Simulation summary

crystal & symmetry & case & theory & result & lab value \\
\hline
tetragonal HfGeSi$_{2}$O$_{8}$ & I$\bar{4}$m2 & - & MS2 & calculated band gap E$_{g}$ 1.93 eV & - \\
monoclinic Pt$_{3}$PdSi$_{4}$ & Pm & - & LDA & d$_{min}$(Pt–first shell) 2.406 angstrom; longest center-to-vertex distance in the Pt coordination polyhedron 2.902 angstrom & - \\
thortveitite-type Cd2As2O7 & C2/m & -0.75% biaxial strain in the (001) plane & PET-MAD-S 1.6 (machine-learned potential) & average volume per atom 13.7 Å³/atom & unstrained Cd2As2O7 (C2/m): volume 13.55 Å³/atom (293 K, diffraction) \\
rhombohedral RuBiFe$_{2}$O$_{6}$ & R3 & - & rSCAN & total magnetic moment per atom 0.10 μB/atom & - \\